formula; symmetry; system; observed; method; remark; result
W₂CoIr₃; R-3m; -; -; r2SCAN; not the ground state; "DOS within ~0.2 eV of E_F 1.019 states/eV per atom; spin polarization near E_F -39.54 %; maximum local spin moment 1.673 Bohr magnetons"
rubidium auride (RbAu); Fm-3m; -; -; r2SCAN; -; computed minimum vertical band gap 2.506 eV
WMo₂Cr; P4/mmm; -; -; LDA; -; E_f 0.1 eV/atom
BeZn₄S₃Te₂; R3m; under biaxial strain of +1% in the (10-10) plane; -; r²SCAN+D3(BJ)-ATM; -; "strain-induced change in total energy 1.651 meV/atom; avg. in-plane stress (+ = tension) 1.206 GPa"
Hf₂ZrZn₃Al₆; C2/m; -; -; r²SCAN+rVV10; -; mean atomic volume 16 Å³/atom
CdGa2SiAs4; I-42m; -; -; r2SCAN; -; mean atomic volume 23 Å³/atom
Sc2Zr2Cu; I4/mmm; -; -; PBEsol; -; computed band gap 0.0 eV
Ga₃Al₂P₄Bi; R3m; -; -; r2SCAN; -; E_f -0.4 eV/atom
NbMo4Pt2Al; P-4m2; -; -; MACE-MPA-0 (machine-learned potential); -; lowest Γ-point phonon frequency excluding acoustic modes (imaginary reported as negative) 54.26 1/cm
CsRbAu2O4; Amm2; at 3 GPa; -; SevenNet-0 (machine-learned potential); without LO-TO splitting; top zone-centre optical mode 556 1/cm
AgZn₃; I4/mmm; -; -; r2SCAN; -; electron-phonon resistivity at 300 K 7 μΩ-cm
BeLi₂Cl₄; I-42m; -; -; r2SCAN; without LO-TO splitting; top zone-centre optical mode 544 1/cm
NbMo7; Im-3m; -; -; MACE-MPA-0 (machine-learned potential); without LO-TO splitting; top zone-centre optical mode 252 1/cm
Cs₂AcLaS₃O; Pm; -; -; SCAN+rVV10; -; electron effective mass m* 0.60 m_e
Sr₃Ca₃GeS₈; R-3m; -; -; rev-vdW-DF2; -; directional harmonic mean hole mass ⟨1/m_h*⟩⁻¹ 0.486 m_e
hafnon (hafnium(IV) silicate); -; under biaxial strain of +1.5% in the (001) plane; -; OFR2; -; "strain-induced change in total energy 5.758 meV/atom; avg. in-plane stress (+ = tension) 5.842 GPa"
MgMnNi₄Au₂N₂; I4/mmm; -; -; PBEsol+SOC; not the ground state; net spin moment 0.4 μ_B/atom
Ba3La4O9; R-3; -; -; PBEsol; without LO-TO splitting; top zone-centre optical mode 630 1/cm
FeB4; Pnnm; -; bulk modulus 252 GPa (orthorhombic Pnnm, 300 K, single crystal X-ray diffraction in diamond anvil cell); PBEsol; -; compression modulus 292 GPa
MoMgZn₂; P4/mmm; -; -; RPA@r²SCAN; -; E_f 0.1 eV/atom
Li2GeSe3; Imm2; -; -; r²SCAN-L; -; directional harmonic mean hole mass ⟨1/m_h*⟩⁻¹ 1.015 m_e
ordered Cd₀.₄Hg₀.₆S₀.₆Se₀.₄; Imm2; -; -; HSE06; -; "computed minimum vertical band gap 0.728 eV; directional harmonic mean hole mass ⟨1/m_h*⟩⁻¹ 0.183 m_e"
scandium orthoniobate (ScNbO₄); F-43m; -; -; HSE06; -; electron effective mass m* 0.98 m_e
Ti₂Ni₃; C2/m; -; -; PBEsol; -; E_f -0.4 eV/atom